DFT results

DD-r2SCANH with spin-orbit coupling gives La4SbO4I (C2/m) an excess of the least direct gap over the band gap by DD-r2SCANH of 0.09 eV.

PET-OMat, harmonic, on a structure that the potential relaxed and DFT didn't predicts that Eu3Hf3Sb4 (C2/m) has a lowest optical phonon at Γ (negative if imaginary) by a learned potential of 14 cm⁻¹, a highest phonon at Γ without the LO shift by a learned potential of 198 cm⁻¹, a lowest phonon among the waves that double the cell (negative if imaginary) by a learned potential of -5 cm⁻¹ and a top of the phonon spectrum by a learned potential of 200 cm⁻¹.

r²SCAN gives Ta6AuC5 (P6_3/mmc) a calculated band gap of 0.00 eV.

rev-vdW-DF2 predicts that AlPS4 (P-42c) has a net moment of 0.00 μB per atom.

r2SCAN+rVV10 gives FrNdMgPo3 (Cmcm) a bulk modulus of 19 GPa.

r2SCAN+rVV10 gives Sn(OH)Br (Pnma) a calculated least direct gap of 2.90 eV.

r2SCAN+rVV10 predicts that MgO (P6_3/mmc) has a volume of 9.3 Å³ per atom. When MgO (Fm-3m) is measured, the volume is 9.35 Å³/atom (300 K, diffraction).

r2SCAN+rVV10 predicts that WSbO5 (I-4m2) has an energy of formation of -1.79 eV per atom.